crystal	space group	system	functional	remark	result	lab value
ScHfTaO6	P-31c	-1.5% biaxial strain in the (0001) plane	hybrid DFT (HSE06)	-	lattice parameter a 5.179 angstrom; unit-cell edge length c 9.214 angstrom; ρ 7.766 g/cc; average nearest-neighbour interatomic distance 2.006 angstrom; shortest Ta–neighbor distance in the first coordination shell 1.978 angstrom; longest Ta–X distance (X = first-shell neighbor) 1.978 angstrom	-
In₄Fe	Im-3m	-	DFT (PBEsol)	-	near-Fermi-level density of states (DOS, window half-width ≈ 0.2 eV) 0.900 states/eV per atom	-
SnZr₂SiO₈	Imm2	-	DFT (r2SCAN)	-	m_e* 0.57 m_0	-
POF	P2₁	-	rVV10	-	m_e* 1.47 m_0	-
CaIrO3-type Al₂O₃	-	-	PET-MAD-S 1.6 (machine-learned potential)	-	average volume per atom 8 Å^3/atom	Al2O3 (R-3c): volume = 8.48 Å³/atom (diffraction)
AuRhGeS4	Imma	-1.5% biaxial strain in the (100) plane	DFT (PBEsol)	-	strain energy E_s 4.592 meV/atom; average in-plane stress (tensile positive) -2.616 GPa	-
C20H19NO4	P-1	-	DFT-LDA	-	calculated bandgap 1.9 eV	-
NbTiBa₂O₆	P4/mmm	-	DFT (r2SCAN)	-	ΔE_f -3.3 eV atom⁻¹	-
TiKCs₂F₆	Fm-3m	-2.25% biaxial strain in the (111) plane, other dimensions held	PET-OMat-S (machine-learned potential)	-	strain energy E_s 4.664 meV/atom; average in-plane stress (tensile positive) -1.804 GPa	-
Mo₂Ta₂CN₃	P3m1	-0.5% uniaxial strain along [0001]	DFT (r2SCAN)	-	mean transverse normal strain 0.131 %	-
InAlS3	P63/mmc	-	WC	-	calculated bandgap 1.1 eV	-
SnIn₂MgN₄	I-42m	-	PET-OMat-S (machine-learned potential)	without LO-TO splitting	highest optical phonon frequency at Γ 590 1/cm	-